At the MACE-MPA-0 (machine-learned potential) level, orthorhombic ordered GaSb0.5As0.5 (Pmm2, no. 25) (-1% biaxial strain in the (001) plane) shows an atomic volume of 26.4 A^3/atom.
According to GFN1-xTB (tight binding), monoclinic ordered In0.25Ga0.5Al0.25P (Pm, no. 6) (+1.5% biaxial strain in the (010) plane) has an atomic volume of 23.4 A^3/atom.
According to CHGNet 0.3.0 (machine-learned potential), PbZnTe2 (I4/mcm) has an atomic volume of 29.9 A^3/atom.
According to TPSS, rhombohedral ordered GeS0.5Se0.5 (R-3m, no. 166) has an atomic volume of 20.5 A^3/atom.
At the GFN1-xTB (tight binding) level, cubic aluminum phosphide (-1% biaxial strain in the (110) plane) shows an atomic volume of 21.2 A^3/atom.
According to PET-OMat-S (machine-learned potential), Ru2CoNi (P4/mmm) has an atomic volume of 12.4 A^3/atom.
According to GFN1-xTB (tight binding), orthorhombic IrNi3Si4 (Pmc2_1, no. 26) (remark: doubtful: it relaxed to a cell whose proportions differ from the given one's by over 8%) has an atomic volume of 14.3 A^3/atom.
At the DFT (PBEsol) level, rhombohedral Li8HfO6 (R-3, no. 148) (at 2.5 GPa) shows an atomic volume of 8.5 A^3/atom.
According to PET-OMAD-S (machine-learned potential), rhombohedral Pb2SnTiO6 (R3m, no. 160) (+1% biaxial strain in the (0001) plane) has an atomic volume of 13.1 A^3/atom.
According to DFT (PBEsol), monoclinic HfRu2NiSi4 (Pm, no. 6) (+0.5% uniaxial strain along [001]) has an atomic volume of 14.1 A^3/atom.
At the WC level, Nb (Fm-3m) shows an atomic volume of 18.3 A^3/atom. Experiment gives Nb (Im-3m) a volume of 17.98 Å³/atom (diffraction).
At the rev-vdW-DF2 level, rhombohedral ordered Cd0.4Zn0.6Se0.2Te0.8 (R3m, no. 160) (at 1.5 GPa) (remark: doubtful: the cell isn't fully relaxed) shows an atomic volume of 29.9 A^3/atom.